First-principles data

Within LDA, a sheet of WMoSSe3 in P21/m (4 layers) is found to have a valence band maximum below the vacuum level of 5.12 eV.
In experiments on MgZn2O3 (alloy, P63mc), the band gap is 3.99 eV (film, optical transmission). Within HSE06, the MgZn$_2$O$_3$ (110) surface in C222$_1$ (film thickness 12.9 Å) is found to have a calculated direct gap E$_g$,dir of 3.006 eV.
Within PET-OMAD-S (machine-learned potential), ZrAg$_2$In in Fm$\bar{3}$m is found to have a cell volume per atom of 18.8 Å3/atom.
Within TM, Ag$_{Si}$ in stannite Cu$_2$HgSiTe$_4$ in I$\bar{4}$2m (1 out of 5) is found to have a calculated energy gap between occupied and unoccupied states of 0.000 eV.
Zr$_3$CN in Imm2 was studied in HSE12s, where its calculated E$_g$ equals 0.00 eV.
Within MS-B86bl, S$_{O}$ (site 1 of 4) in CaGa$_4$O$_7$ in C2/c (1 out of 14) (remark: doubtful: it includes the strain energy of another functional's geometry) is found to have an energy of substitution of 2.79 eV.
Within PBEsol, Sc$_{Ge}^{×}$ in ScZn$_2$Ge in P4/mmm (supercell of 32 atoms) is found to have a mean density of states in a window of roughly ±0.4 eV centred on E$_F$ of 0.433 states/eV per atom.
Within vdW-DF-cx, V$_{Cd}^{×}$ in CdInGaO$_4$ in Cm (supercell of 28 atoms) is found to have a total magnetic moment per cell of 2 μB and a largest local magnetic moment (spin contribution) of 0.338 μB.
Within r2SCAN+rVV10, a neutral Se vacancy (site 1 of 3) in Pb5SnSe3Te3 in Cm (36-atom cell, from the pure elements) is found to have a defect formation enthalpy ΔH$_f$ of 2.69 eV.
Pt$_{Cu}$ in stannite-type Cu$_2$HgSnSe$_4$ (1 out of 8) was studied in r2SCAN, where its calculated energy gap between occupied and unoccupied states equals 0.000 eV.
Within HSE06, TiRh$_6$Al$_5$ in Cmmm (remark: doubtful: it includes the strain energy of another functional's geometry) is found to have an E$_{form}$ of -1.31 eV/atom.
A neutral Si vacancy (next to 3 C) in Si7C4Ge3 in R3 (42-atom cell, from the pure elements) was studied in PBEsol, where its defect formation enthalpy ΔH$_f$ equals 2.56 eV.
Bi$_{Mg}$ (next to 2 S and 2 Te) in Mg$_3$Zn$_3$S$_2$Te$_4$ in P1 (1 out of 9) was studied in AM05, where its calculated largest spacing between adjacent energy levels near the Fermi level equals 1.061 eV and its calculated energy gap between occupied and unoccupied states equals 0.044 eV.
Within r2SCAN, Rh$_{Bi}^{×}$ (5-fold site) in RhPt$_2$Bi$_4$ in C2/m (relative to the pure elements, supercell of 28 atoms) is found to have a defect formation enthalpy ΔH$_f$ of 2.17 eV.
Within vdW-DF3-opt1, MgPd$_4$As$_2$ in P1 (remark: doubtful: the average over energy may be far from the value at the Fermi level itself, and can even change the other way) is found to have a mean density of states in a window of roughly ±0.4 eV centred on E$_F$ of 0.406 states/eV per atom.
When Mo2C (phase not stated) is measured, the work function is 4.74 eV. Within HISS+SOC, the (010) surface plane of Mo$_2$C (dimolybdenum carbide) in Pnnm (film thickness 13.0 Å) is found to have a vacuum work function of 3.65 eV.
LuLi$_3$Ag$_2$ in C2/m was studied in HSE06, where its calculated E$_g$ equals 0.00 eV.
Bi$_{Se}$ (next to 6 Pb) in Pb$_4$SnS$_3$Se$_2$ in Cm (1 out of 6) was studied in LDA (remark: doubtful: it includes the strain energy of another functional's geometry), where its energy of substitution equals 2.09 eV.
GaAl$_4$N$_5$ in Cm was studied in r2SCAN, where its cell length a equals 10.31 Å, its b-axis lattice constant equals 3.108 Å and its lattice constant c equals 7.616 Å.
Measurements on Ga2AlN3 (alloy, P63mc) find a band gap of 4.09 eV (film, photoluminescence peak). Within HSE06, Sn substituting for Ga (site 1 of 2) in Ga2AlN3 in P31m (1 in 12) is found to have a calculated largest spacing between adjacent energy levels near the Fermi level of 3.213 eV and a calculated energy gap between occupied and unoccupied states of 0.000 eV.
Sc$_4$ZrAg in P4/mmm was studied in SG4, where its mean density of states in a window of roughly ±0.2 eV centred on E$_F$ equals 1.544 states/eV per atom.
TiCu$_2$F$_8$ in P$\bar{3}$m1 was studied in LDA, where its net spin moment equals 0.03 Bohr magnetons per atom.
the Co$_4$PdNi$_3$ (010) surface in C2/m (film thickness 5.0 Å) was studied in r2SCAN, where its mean density of states in a window of roughly ±0.2 eV centred on E$_F$ equals 0.825 states/eV per atom, its DOS spin polarization near E$_F$ equals -62.99 % and its largest local magnetic moment (spin contribution) equals 2.152 μB.
Within r2SCAN, Cs$_4$Au$_2$AsP in Amm2 is found to have an E$_{form}$ of -0.60 eV/atom.